Relaxed structures from a DFT study of Ca on Sc's site in Sc2O3 (Ia-3)

They can include metastable forms and reference structures, such as a clean host or a free molecule. Learned potentials proposed many of the starting structures, and made any amorphous part.

A periodic cell (CaO48Sc31, charge -1), relaxed in r2SCAN:
80
Lattice="0 0 -9.8336 0 9.8336 0 9.8336 0 0" pbc="T T T"
Ca 0.004 0.002 -9.827
Sc 4.918 0.001 -9.829
Sc 0.003 4.916 -9.829
Sc 4.918 4.916 -9.831
Sc 7.378 7.023 -9.802
Sc 2.47 7.704 -9.812
O 3.5 1.28 -8.891
O 6.295 3.632 -8.892
O 1.398 6.167 -8.89
O 8.346 8.484 -8.765
O 8.77 1.49 -8.479
O 0.94 3.499 -8.546
O 5.848 6.296 -8.53
O 4.022 8.437 -8.537
O 6.17 0.935 -8.432
O 3.629 3.98 -8.438
O 8.543 5.815 -8.432
O 1.351 8.769 -8.338
Sc 4.903 2.449 -7.728
Sc 9.822 7.364 -7.697
Sc 7.704 0.014 -7.359
Sc 2.104 4.901 -7.377
Sc 7.018 4.906 -7.371
Sc 2.813 9.806 -7.371
Sc 9.807 2.458 -7.018
Sc 4.93 7.377 -7.011
O 1.282 0.936 -6.331
O 8.536 3.987 -6.292
O 3.632 5.848 -6.31
O 6.205 8.896 -6.287
O 3.981 1.389 -6.202
O 5.848 3.519 -6.199
O 0.938 6.293 -6.196
O 8.899 8.436 -6.164
O 8.438 1.293 -5.808
O 1.391 3.626 -5.849
O 6.317 6.205 -5.842
O 3.538 8.534 -5.843
Sc 0.002 0.001 -4.912
Sc 4.919 0 -4.911
Sc 2.452 2.101 -4.928
Sc 7.378 2.818 -4.9
Sc 0.001 4.917 -4.91
Sc 4.918 4.917 -4.911
Sc 2.46 7.016 -4.922
Sc 7.387 7.732 -4.894
O 6.298 1.3 -3.981
O 3.519 3.63 -3.983
O 8.444 6.205 -3.974
O 1.399 8.542 -4.014
O 0.938 1.397 -3.66
O 8.9 3.539 -3.625
O 3.989 6.316 -3.624
O 5.856 8.445 -3.622
O 3.633 0.938 -3.535
O 6.205 3.985 -3.513
O 1.301 5.847 -3.531
O 8.553 8.894 -3.493
Sc 4.907 2.458 -2.812
Sc 0.031 7.378 -2.804
Sc 7.025 0.028 -2.452
Sc 2.821 4.928 -2.451
Sc 2.134 9.821 -2.464
Sc 7.733 4.93 -2.445
Sc 0.014 2.468 -2.124
Sc 4.934 7.385 -2.096
O 8.487 1.062 -1.484
O 1.296 4.02 -1.391
O 6.209 5.854 -1.385
O 3.665 8.897 -1.391
O 5.816 1.397 -1.287
O 3.987 3.536 -1.295
O 8.897 6.334 -1.277
O 1.065 8.348 -1.342
O 1.491 1.352 -1.058
O 8.439 3.664 -0.932
O 3.542 6.204 -0.932
O 6.338 8.552 -0.934
Sc 7.366 2.131 -0.009
Sc 2.46 2.812 -0.021

A periodic cell (CaO48Sc31, charge +1), relaxed in r2SCAN:
80
Lattice="0 0 -9.8336 0 9.8336 0 9.8336 0 0" pbc="T T T"
Sc 0.007 4.873 -9.816
Sc 4.968 4.91 -9.832
Sc 7.401 7.072 -9.803
Sc 7.302 2.17 -9.741
Sc 2.676 7.588 -9.611
Ca 0.237 0.252 -9.485
O 3.486 1.277 -8.877
O 6.31 3.626 -8.862
O 1.405 6.117 -8.905
O 8.411 8.548 -8.808
O 0.95 3.464 -8.539
O 8.54 5.81 -8.461
O 5.872 6.304 -8.532
O 4.113 8.443 -8.509
O 6.121 0.924 -8.439
O 8.692 1.573 -8.428
O 3.66 3.993 -8.42
O 1.458 8.671 -8.353
Sc 4.887 2.455 -7.685
Sc 9.817 7.335 -7.725
Sc 7.682 0.004 -7.365
Sc 2.112 4.884 -7.352
Sc 7.032 4.911 -7.352
Sc 2.853 9.807 -7.328
Sc 9.798 2.498 -6.973
Sc 4.947 7.341 -6.977
O 1.277 0.924 -6.392
O 8.539 4.007 -6.266
O 3.624 5.845 -6.296
O 6.198 8.885 -6.29
O 3.983 1.38 -6.185
O 5.859 3.505 -6.187
O 0.94 6.294 -6.195
O 8.906 8.427 -6.223
O 8.446 1.282 -5.807
O 1.395 3.631 -5.831
O 6.305 6.172 -5.847
O 3.532 8.529 -5.821
Sc 7.36 7.712 -4.968
Sc 9.83 9.82 -4.958
Sc 2.472 2.121 -4.943
Sc 7.385 2.8 -4.898
Sc 0.015 4.928 -4.895
Sc 4.916 4.896 -4.908
Sc 2.443 7.016 -4.894
Sc 4.917 9.824 -4.904
O 6.308 1.27 -3.972
O 3.534 3.612 -3.967
O 8.422 6.206 -3.961
O 1.373 8.521 -3.917
O 0.962 1.421 -3.718
O 8.44 8.875 -3.687
O 8.919 3.532 -3.626
O 3.977 6.291 -3.616
O 5.814 8.421 -3.62
O 3.646 0.932 -3.506
O 6.223 3.972 -3.508
O 1.277 5.875 -3.497
Sc 9.702 7.404 -2.872
Sc 4.946 2.456 -2.805
Sc 2.099 0.084 -2.508
Sc 2.821 4.917 -2.466
Sc 7.002 9.755 -2.523
Sc 7.744 4.891 -2.443
Sc 0.134 2.507 -2.168
Sc 4.901 7.344 -2.096
O 0.033 9.241 -1.682
O 8.902 0.558 -1.632
O 1.311 4.035 -1.391
O 6.244 5.86 -1.387
O 5.987 1.371 -1.308
O 4.042 3.519 -1.286
O 8.957 6.329 -1.274
O 3.403 8.8 -1.313
O 1.585 1.432 -1.078
O 8.477 3.487 -0.984
O 6.243 8.542 -0.955
O 3.573 6.152 -0.914
Sc 4.896 0.033 -0.016
Sc 2.515 2.858 -0.006

A periodic cell (CaO48Sc31, charge +3), relaxed in r2SCAN with forces of up to 0.10 eV/Å left:
80
Lattice="0 0 -9.8336 0 9.8336 0 9.8336 0 0" pbc="T T T"
Sc 7.295 2.193 -9.755
Sc -0.001 4.874 -9.826
Sc 7.39 7.068 -9.812
Sc 2.682 7.581 -9.617
Ca 0.262 0.271 -9.454
O 3.48 1.276 -8.881
O 6.303 3.633 -8.86
O 1.411 6.104 -8.903
O 8.4 8.561 -8.787
O 0.941 3.453 -8.551
O 8.541 5.823 -8.456
O 5.872 6.307 -8.536
O 4.115 8.446 -8.506
O 6.122 0.932 -8.435
O 8.684 1.59 -8.432
O 3.651 3.99 -8.413
O 1.459 8.653 -8.344
Sc 4.889 2.459 -7.68
Sc 9.831 7.324 -7.715
Sc 7.659 0.031 -7.354
Sc 2.113 4.88 -7.352
Sc 7.031 4.908 -7.35
Sc 2.854 9.801 -7.326
Sc 9.796 2.505 -6.97
Sc 4.951 7.34 -6.983
O 1.271 0.929 -6.405
O 8.538 4.009 -6.268
O 3.624 5.842 -6.305
O 6.197 8.885 -6.29
O 3.979 1.38 -6.187
O 5.858 3.502 -6.185
O 0.945 6.3 -6.187
O 8.902 8.412 -6.231
O 8.444 1.279 -5.814
O 1.394 3.632 -5.839
O 6.305 6.17 -5.85
O 3.527 8.529 -5.814
Sc 7.347 7.701 -4.957
Sc 0.007 9.825 -4.961
Sc 2.475 2.126 -4.946
Sc 7.375 2.798 -4.896
Sc 0.006 4.925 -4.891
Sc 4.92 4.891 -4.906
Sc 2.453 7.022 -4.886
Sc 4.919 9.831 -4.907
O 6.31 1.269 -3.975
O 3.53 3.613 -3.967
O 8.419 6.202 -3.96
O 1.381 8.526 -3.901
O 0.962 1.412 -3.719
O 8.454 8.879 -3.693
O 8.918 3.529 -3.631
O 3.976 6.293 -3.623
O 5.819 8.42 -3.622
O 3.65 0.94 -3.508
O 6.219 3.971 -3.509
O 1.269 5.877 -3.486
Sc 9.702 7.389 -2.873
Sc 4.948 2.46 -2.798
Sc 2.133 0.08 -2.514
Sc 2.824 4.918 -2.468
Sc 6.999 9.758 -2.534
Sc 7.731 4.888 -2.445
Sc 0.127 2.511 -2.18
Sc 4.902 7.343 -2.103
O 0.018 9.239 -1.655
O 8.903 0.526 -1.623
O 1.309 4.023 -1.404
O 6.241 5.864 -1.386
O 5.992 1.369 -1.308
O 4.039 3.518 -1.281
O 8.952 6.337 -1.272
O 3.417 8.805 -1.308
O 1.58 1.427 -1.082
O 8.48 3.492 -0.992
O 6.26 8.542 -0.955
O 3.575 6.152 -0.921
Sc 4.901 0.028 -0.023
Sc 2.525 2.851 -0.007
Sc 4.969 4.909 -0.004

A periodic cell (CaO48Sc31, atomic moments summing to 0.9 μB), relaxed in r2SCAN:
80
Lattice="0 0 -9.8336 0 9.8336 0 9.8336 0 0" pbc="T T T"
Ca 0.002 0.001 -9.828
Sc 4.92 0.001 -9.826
Sc 0.001 4.916 -9.829
Sc 4.919 4.915 -9.826
Sc 7.373 7.025 -9.8
Sc 2.477 7.692 -9.808
O 3.496 1.278 -8.889
O 6.295 3.632 -8.888
O 1.404 6.168 -8.89
O 8.341 8.487 -8.762
O 0.94 3.5 -8.551
O 8.77 1.491 -8.481
O 5.85 6.297 -8.529
O 4.017 8.434 -8.538
O 6.169 0.937 -8.429
O 3.629 3.979 -8.437
O 8.545 5.818 -8.43
O 1.348 8.767 -8.335
Sc 4.901 2.454 -7.722
Sc 9.818 7.362 -7.689
Sc 7.697 0.017 -7.357
Sc 2.109 4.899 -7.375
Sc 7.02 4.905 -7.367
Sc 2.812 9.805 -7.368
Sc 9.809 2.46 -7.02
Sc 4.933 7.373 -7.012
O 1.281 0.934 -6.333
O 8.537 3.985 -6.293
O 3.634 5.849 -6.31
O 6.204 8.895 -6.286
O 3.979 1.389 -6.201
O 5.849 3.517 -6.197
O 0.94 6.293 -6.197
O 8.898 8.433 -6.163
O 1.394 3.626 -5.852
O 8.437 1.292 -5.812
O 6.319 6.202 -5.84
O 3.537 8.534 -5.843
Sc 4.921 -0.001 -4.911
Sc 9.832 0.001 -4.914
Sc 2.456 2.107 -4.931
Sc 7.374 2.816 -4.9
Sc 0.002 4.914 -4.914
Sc 4.92 4.917 -4.912
Sc 2.465 7.016 -4.924
Sc 7.381 7.729 -4.894
O 6.299 1.299 -3.978
O 3.518 3.63 -3.982
O 8.445 6.205 -3.972
O 1.401 8.542 -4.008
O 0.938 1.401 -3.662
O 8.898 3.54 -3.627
O 3.989 6.316 -3.626
O 5.857 8.443 -3.62
O 3.633 0.938 -3.534
O 6.205 3.986 -3.511
O 1.3 5.848 -3.532
O 8.556 8.895 -3.492
Sc 4.907 2.461 -2.81
Sc 0.025 7.373 -2.807
Sc 7.026 0.029 -2.453
Sc 2.821 4.928 -2.455
Sc 2.141 9.82 -2.471
Sc 7.728 4.933 -2.449
Sc 0.013 2.475 -2.133
Sc 4.937 7.381 -2.102
O 8.485 1.073 -1.485
O 1.294 4.015 -1.396
O 6.21 5.857 -1.385
O 3.666 8.896 -1.395
O 5.816 1.397 -1.286
O 3.988 3.538 -1.292
O 8.899 6.34 -1.273
O 1.069 8.336 -1.342
O 1.497 1.347 -1.063
O 8.436 3.669 -0.933
O 3.543 6.204 -0.932
O 6.338 8.555 -0.932
Sc 7.362 2.139 -0.008
Sc 2.465 2.811 -0.02

A periodic cell (CaO48Sc31, charge +2, atomic moments summing to 0.9 μB), relaxed in r2SCAN with forces of up to 0.53 eV/Å left:
80
Lattice="0 0 -9.8336 0 9.8336 0 9.8336 0 0" pbc="T T T"
Sc 7.297 2.176 -9.76
Sc 0.017 4.857 -9.827
Sc 4.969 4.9 -9.83
Sc 7.385 7.026 -9.811
Sc 2.696 7.579 -9.617
Ca 0.295 0.334 -9.417
O 3.474 1.269 -8.886
O 6.311 3.629 -8.866
O 1.435 6.091 -8.903
O 8.374 8.573 -8.678
O 0.958 3.439 -8.547
O 8.56 5.827 -8.459
O 5.878 6.296 -8.531
O 4.126 8.441 -8.512
O 6.104 0.94 -8.444
O 8.662 1.598 -8.412
O 3.661 3.989 -8.426
O 1.466 8.656 -8.368
Sc 4.88 2.466 -7.69
Sc 0.078 7.268 -7.726
Sc 7.038 4.909 -7.354
Sc 7.607 0.125 -7.308
Sc 2.137 4.863 -7.347
Sc 2.872 9.801 -7.331
Sc 9.798 2.526 -6.968
Sc 4.947 7.338 -6.978
O 1.274 0.926 -6.427
O 8.545 4.025 -6.258
O 3.627 5.845 -6.29
O 8.864 8.416 -6.331
O 6.179 8.899 -6.272
O 3.986 1.378 -6.184
O 5.865 3.503 -6.191
O 0.955 6.303 -6.186
O 8.453 1.298 -5.789
O 1.397 3.635 -5.826
O 6.304 6.173 -5.849
O 3.527 8.528 -5.816
Sc 0.033 0.011 -4.981
Sc 7.322 7.705 -4.962
Sc 2.482 2.125 -4.949
Sc 7.381 2.82 -4.885
Sc 0.02 4.931 -4.881
Sc 4.918 4.894 -4.908
Sc 2.462 7.019 -4.875
Sc 4.905 9.825 -4.888
O 6.309 1.275 -3.977
O 3.533 3.613 -3.971
O 8.42 6.217 -3.958
O 1.361 8.532 -3.901
O 0.953 1.403 -3.732
O 8.474 8.897 -3.746
O 8.928 3.538 -3.625
O 3.993 6.297 -3.611
O 5.835 8.416 -3.607
O 3.638 0.936 -3.502
O 6.225 3.978 -3.502
O 1.279 5.888 -3.487
Sc 9.695 7.408 -2.872
Sc 4.945 2.458 -2.805
Sc 2.116 0.078 -2.509
Sc 2.829 4.919 -2.465
Sc 7.016 9.768 -2.527
Sc 7.748 4.888 -2.446
Sc 0.134 2.503 -2.173
Sc 4.914 7.34 -2.091
O 8.873 0.588 -1.585
O 9.725 9.213 -1.551
O 1.316 4.026 -1.398
O 6.26 5.863 -1.374
O 5.977 1.363 -1.319
O 4.046 3.519 -1.288
O 8.961 6.327 -1.267
O 3.43 8.799 -1.318
O 1.583 1.417 -1.096
O 8.483 3.491 -0.987
O 3.586 6.15 -0.919
O 6.301 8.546 -0.932
Sc 4.893 0.034 -0.023
Sc 2.526 2.855 -0.018

A periodic cell (CaO48Sc31, charge -1), relaxed in r2SCAN:
80
Lattice="0 0 -9.8336 0 9.8336 0 9.8336 0 0" pbc="T T T"
Sc 4.913 9.819 -9.83
O 3.619 1.36 -9.011
O 6.314 3.621 -8.9
O 1.393 6.174 -8.909
O 8.393 8.533 -8.898
O 4.022 8.348 -8.616
O 8.898 1.386 -8.548
O 0.939 3.511 -8.542
O 8.544 5.835 -8.456
O 5.87 6.288 -8.546
O 1.199 8.807 -8.528
O 6.214 0.928 -8.439
O 3.627 3.999 -8.442
Sc 4.913 2.451 -7.734
Sc 9.816 7.364 -7.741
Ca 2.768 0 -7.378
Sc 2.104 4.918 -7.376
Sc 7.016 4.92 -7.378
Sc 7.726 9.832 -7.377
Sc 9.816 2.47 -7.013
Sc 4.914 7.385 -7.022
O 8.544 4.001 -6.302
O 3.628 5.837 -6.31
O 6.214 8.903 -6.315
O 1.199 1.025 -6.228
O 5.871 3.548 -6.21
O 0.939 6.325 -6.211
O 8.899 8.446 -6.205
O 4.023 1.485 -6.141
O 8.393 1.3 -5.856
O 6.313 6.215 -5.852
O 1.394 3.66 -5.845
O 3.618 8.474 -5.745
Sc 4.913 0.016 -4.923
Sc 9.814 0.029 -4.909
Sc 2.454 2.122 -4.913
Sc 7.368 2.825 -4.915
Sc 0.005 4.928 -4.919
Sc 4.917 4.918 -4.922
Sc 2.476 7.021 -4.913
Sc 7.37 7.739 -4.92
O 6.319 1.304 -3.967
O 3.524 3.638 -3.975
O 8.434 6.21 -3.985
O 1.382 8.553 -4.002
O 0.93 1.396 -3.592
O 8.902 3.528 -3.625
O 3.989 6.298 -3.621
O 5.86 8.444 -3.626
O 3.622 0.947 -3.508
O 6.207 3.985 -3.522
O 1.288 5.856 -3.518
O 8.535 8.897 -3.519
Sc 4.917 2.457 -2.812
Sc 0 7.382 -2.828
Sc 2.098 0.001 -2.46
Sc 7.013 0.001 -2.461
Sc 2.816 4.915 -2.461
Sc 7.734 4.915 -2.461
Sc 9.831 2.452 -2.093
Sc 4.917 7.376 -2.111
O 8.533 0.939 -1.402
O 1.289 3.974 -1.403
O 6.207 5.845 -1.4
O 3.623 8.887 -1.413
O 5.86 1.392 -1.296
O 3.989 3.533 -1.3
O 8.9 6.304 -1.297
O 0.93 8.439 -1.329
O 6.319 8.531 -0.957
O 1.381 1.282 -0.918
O 8.433 3.623 -0.936
O 3.524 6.195 -0.948
Sc 7.368 2.095 0
Sc 2.477 2.813 -0.006
Sc 0.005 4.904 -0.004
Sc 4.917 4.915 0.001
Sc 7.367 7.01 -0.009
Sc 2.454 7.711 -0.011
Sc 9.816 9.807 -0.013

A periodic cell (CaO48Sc31, charge +1), relaxed in r2SCAN with forces of up to 0.15 eV/Å left:
80
Lattice="0 0 -9.8336 0 9.8336 0 9.8336 0 0" pbc="T T T"
Sc 4.946 4.91 -9.831
O 3.637 1.371 -9.033
O 6.312 3.63 -8.898
O 8.444 8.535 -8.9
O 1.379 6.342 -8.844
O 8.83 1.444 -8.59
O 0.934 3.568 -8.567
O 3.983 8.323 -8.64
O 3.625 4.014 -8.452
O 5.877 6.298 -8.541
O 6.2 0.924 -8.434
O 8.549 5.838 -8.435
O 0.916 9.336 -7.943
Sc 4.92 2.475 -7.738
Sc 9.741 7.317 -7.644
Ca 2.985 0 -7.378
Sc 2.109 4.917 -7.375
Sc 7.012 4.918 -7.376
Sc 7.719 9.832 -7.376
Sc 9.739 2.516 -7.106
Sc 4.919 7.36 -7.015
O 0.909 0.488 -6.807
O 8.549 3.997 -6.318
O 3.624 5.823 -6.298
O 6.199 8.909 -6.318
O 5.877 3.539 -6.211
O 0.934 6.266 -6.182
O 8.828 8.386 -6.162
O 3.985 1.509 -6.115
O 8.442 1.298 -5.853
O 1.379 3.489 -5.908
O 6.309 6.206 -5.852
O 3.635 8.464 -5.72
Sc 4.937 0.003 -4.894
Sc 7.376 2.808 -4.919
Sc 0.012 4.893 -4.898
Sc 4.945 4.923 -4.92
Sc 2.49 7.009 -4.896
Sc 7.351 7.698 -4.899
Sc 9.757 9.769 -4.87
Sc 2.571 2.201 -4.823
O 6.34 1.294 -3.964
O 3.547 3.654 -3.957
O 8.466 6.194 -3.974
O 1.381 8.534 -3.95
O 0.959 1.379 -3.739
O 8.906 3.514 -3.635
O 4.004 6.294 -3.622
O 5.876 8.451 -3.621
O 3.653 0.967 -3.465
O 6.224 3.983 -3.522
O 1.3 5.84 -3.506
O 8.552 8.875 -3.498
Sc 4.965 2.464 -2.782
Sc 0.017 7.354 -2.784
Sc 2.124 0 -2.459
Sc 7.027 0.001 -2.459
Sc 2.832 4.916 -2.459
Sc 7.737 4.915 -2.46
Sc 0.016 2.478 -2.133
Sc 4.965 7.37 -2.136
O 3.654 8.867 -1.453
O 8.553 0.959 -1.418
O 1.301 3.991 -1.411
O 6.225 5.848 -1.397
O 5.875 1.385 -1.296
O 4.004 3.538 -1.296
O 8.905 6.316 -1.284
O 0.959 8.455 -1.18
O 1.381 1.3 -0.966
O 3.548 6.179 -0.963
O 6.34 8.54 -0.954
O 8.467 3.637 -0.945
Sc 2.57 7.631 -0.098
Sc 9.758 0.063 -0.049
Sc 7.351 2.135 -0.018
Sc 2.491 2.825 -0.02
Sc 0.012 4.94 -0.02
Sc 7.376 7.026 -0.001
Sc 4.938 9.83 -0.025

A periodic cell (CaO48Sc31, atomic moments summing to 0.9 μB), relaxed in r2SCAN:
80
Lattice="0 0 -9.8336 0 9.8336 0 9.8336 0 0" pbc="T T T"
O 3.614 1.358 -9.006
O 6.313 3.624 -8.899
O 1.394 6.173 -8.908
O 8.396 8.536 -8.904
O 4.018 8.346 -8.611
O 8.899 1.389 -8.549
O 0.938 3.512 -8.543
O 8.541 5.838 -8.453
O 5.868 6.294 -8.546
O 1.197 8.806 -8.525
O 6.215 0.93 -8.441
O 3.628 3.997 -8.438
Sc 4.917 2.452 -7.74
Sc 9.815 7.359 -7.738
Ca 2.761 0.001 -7.378
Sc 7.723 0.002 -7.379
Sc 2.105 4.916 -7.377
Sc 7.017 4.917 -7.376
Sc 9.815 2.474 -7.017
Sc 4.917 7.38 -7.02
O 8.54 4 -6.304
O 3.629 5.841 -6.313
O 6.216 8.901 -6.315
O 1.201 1.027 -6.231
O 5.864 3.54 -6.208
O 0.939 6.325 -6.211
O 8.901 8.443 -6.208
O 4.024 1.489 -6.143
O 8.394 1.299 -5.859
O 6.313 6.209 -5.854
O 1.392 3.662 -5.848
O 3.616 8.477 -5.746
Sc 4.916 0.015 -4.917
Sc 9.816 0.029 -4.905
Sc 2.45 2.13 -4.906
Sc 7.367 2.82 -4.909
Sc 0.002 4.926 -4.915
Sc 4.913 4.915 -4.916
Sc 2.472 7.021 -4.91
Sc 7.373 7.734 -4.916
O 6.32 1.3 -3.966
O 3.522 3.64 -3.972
O 8.434 6.208 -3.983
O 1.385 8.553 -4.002
O 0.932 1.395 -3.593
O 8.9 3.526 -3.627
O 3.988 6.299 -3.624
O 5.864 8.442 -3.625
O 3.623 0.948 -3.51
O 6.205 3.982 -3.522
O 1.286 5.857 -3.518
O 8.539 8.896 -3.519
Sc 4.915 2.458 -2.807
Sc 9.832 7.378 -2.823
Sc 2.104 0.002 -2.46
Sc 7.023 0.002 -2.461
Sc 2.811 4.915 -2.46
Sc 7.73 4.914 -2.462
Sc 0 2.455 -2.097
Sc 4.917 7.376 -2.115
O 8.54 0.938 -1.401
O 1.287 3.975 -1.403
O 6.205 5.847 -1.401
O 3.627 8.889 -1.412
O 5.865 1.393 -1.295
O 3.986 3.533 -1.296
O 8.898 6.304 -1.295
O 0.934 8.44 -1.328
O 6.324 8.533 -0.954
O 1.386 1.282 -0.917
O 8.433 3.625 -0.939
O 3.523 6.196 -0.949
Sc 7.373 2.101 -0.003
Sc 2.473 2.815 -0.007
Sc 0.002 4.903 -0.007
Sc 4.913 4.915 -0.004
Sc 7.367 7.009 -0.013
Sc 2.451 7.705 -0.02
Sc 4.917 9.823 -0.004
Sc 9.816 9.81 -0.019

A periodic cell (CaO48Sc31, charge +2, atomic moments summing to 0.9 μB), relaxed in r2SCAN with forces of up to 0.15 eV/Å left:
80
Lattice="0 0 -9.8336 0 9.8336 0 9.8336 0 0" pbc="T T T"
Ca 9.629 0.248 -9.83
Sc 0.019 4.917 -9.829
Sc 7.362 7.056 -9.809
Sc 2.784 7.48 -9.702
O 3.499 1.276 -8.936
O 6.286 3.64 -8.899
O 1.448 6.133 -8.834
O 1.282 8.776 -8.781
O 8.315 8.534 -8.748
O 0.932 3.465 -8.565
O 5.82 6.299 -8.553
O 3.633 3.982 -8.462
O 4.056 8.463 -8.482
O 6.141 0.947 -8.45
O 8.623 1.618 -8.449
O 8.545 5.841 -8.441
Sc 4.903 2.48 -7.733
Sc 9.773 7.324 -7.743
Sc 2.862 0.034 -7.384
Sc 2.126 4.877 -7.353
Sc 7.017 4.906 -7.38
Sc 7.666 0.029 -7.329
Sc 9.788 2.466 -7.013
Sc 4.943 7.352 -6.985
O 1.26 0.84 -6.415
O 8.531 3.985 -6.307
O 3.625 5.859 -6.304
O 6.197 8.895 -6.289
O 3.954 1.368 -6.25
O 5.848 3.513 -6.215
O 0.936 6.324 -6.2
O 8.932 8.431 -6.18
O 1.375 3.597 -5.866
O 6.331 6.198 -5.856
O 8.468 1.273 -5.782
O 3.481 8.554 -5.848
Sc 2.452 2.103 -4.957
Sc 0.004 4.909 -4.952
Sc 7.37 2.811 -4.914
Sc 4.924 4.909 -4.932
Sc 2.458 7.032 -4.898
Sc 7.383 7.731 -4.929
Sc 0.015 9.812 -4.887
Sc 4.912 9.82 -4.924
O 6.278 1.291 -4.02
O 3.524 3.608 -4.03
O 8.451 6.211 -3.988
O 0.967 1.409 -3.688
O 8.89 3.559 -3.658
O 3.979 6.297 -3.655
O 5.853 8.44 -3.662
O 1.406 8.516 -3.733
O 3.632 0.936 -3.543
O 6.21 3.988 -3.522
O 1.278 5.825 -3.544
O 8.554 8.87 -3.501
Sc 9.758 7.278 -2.867
Sc 4.918 2.468 -2.846
Sc 7.014 0.035 -2.502
Sc 2.817 4.879 -2.511
Sc 7.72 4.929 -2.459
Sc 2.235 0.056 -2.439
Sc 0.008 2.52 -2.193
Sc 4.966 7.354 -2.165
O 8.435 1.154 -1.583
O 1.292 4.022 -1.408
O 6.241 5.872 -1.397
O 3.633 8.793 -1.375
O 5.783 1.387 -1.315
O 3.983 3.506 -1.326
O 8.946 6.39 -1.269
O 1.47 1.361 -1.078
O 3.597 6.113 -1.012
O 6.341 8.562 -0.975
O 8.437 3.71 -0.948
O 1.085 8.388 -0.414
Sc 7.292 2.207 -0.082
Sc 2.468 2.828 -0.034
Sc 4.96 4.873 -0.041
Sc 4.937 9.829 -0.035

A periodic cell (CaO48Sc31, charge +1), relaxed in r2SCAN with forces of up to 0.15 eV/Å left:
80
Lattice="0 0 -9.8336 0 9.8336 0 9.8336 0 0" pbc="T T T"
Ca 9.81 0.026 -9.808
Sc 0.066 4.85 -9.753
Sc 7.31 7.102 -9.716
Sc 2.536 7.608 -9.704
O 3.486 1.275 -8.897
O 6.314 3.636 -8.899
O 1.435 6.121 -8.833
O 8.333 8.515 -8.738
O 0.965 3.472 -8.553
O 6.159 0.933 -8.465
O 8.758 1.504 -8.499
O 3.649 3.979 -8.461
O 8.537 5.829 -8.48
O 5.84 6.308 -8.526
O 4.03 8.422 -8.531
O 1.358 8.753 -8.373
Sc 4.907 2.45 -7.738
Sc 9.824 7.362 -7.689
Sc 7.685 0.031 -7.365
Sc 2.142 4.883 -7.358
Sc 7.029 4.906 -7.379
Sc 2.803 9.807 -7.376
Sc 9.806 2.445 -7.037
Sc 4.934 7.378 -6.997
O 1.278 0.931 -6.349
O 8.543 3.982 -6.323
O 3.638 5.855 -6.305
O 6.205 8.897 -6.291
O 3.983 1.391 -6.221
O 5.848 3.52 -6.217
O 0.938 6.299 -6.182
O 8.909 8.427 -6.149
O 1.385 3.623 -5.866
O 8.444 1.289 -5.828
O 6.327 6.203 -5.841
O 3.529 8.54 -5.839
Sc 2.463 2.131 -4.978
Sc 4.935 0.006 -4.942
Sc 9.825 0.032 -4.936
Sc 7.37 2.792 -4.95
Sc 0.011 4.881 -4.946
Sc 4.908 4.915 -4.938
Sc 2.485 7.014 -4.925
Sc 7.356 7.742 -4.907
O 6.302 1.299 -3.995
O 3.519 3.635 -3.998
O 8.417 6.184 -3.914
O 1.423 8.565 -3.914
O 0.96 1.437 -3.696
O 8.878 3.508 -3.667
O 3.656 0.964 -3.559
O 1.304 5.827 -3.569
O 3.998 6.308 -3.624
O 5.84 8.459 -3.62
O 6.187 3.965 -3.538
O 8.545 8.912 -3.523
Sc 0.012 7.365 -3.021
Sc 4.91 2.464 -2.827
Sc 2.215 0.113 -2.563
Sc 7.015 0.043 -2.462
Sc 7.643 4.835 -2.546
Sc 2.825 4.918 -2.465
Sc 0.018 2.483 -2.151
Sc 4.922 7.385 -2.102
O 8.481 1.103 -1.493
O 1.305 4.004 -1.387
O 6.34 5.915 -1.382
O 3.471 8.832 -1.366
O 5.798 1.398 -1.303
O 4.002 3.533 -1.31
O 1.485 1.299 -1.084
O 9.333 6.764 -1.072
O 0.599 7.806 -1.096
O 8.449 3.774 -0.969
O 3.591 6.178 -0.929
O 6.268 8.576 -0.931
Sc 4.88 0.023 -0.005
Sc 7.354 2.149 -0.023
Sc 2.485 2.792 -0.038
Sc 4.949 4.894 -0.007
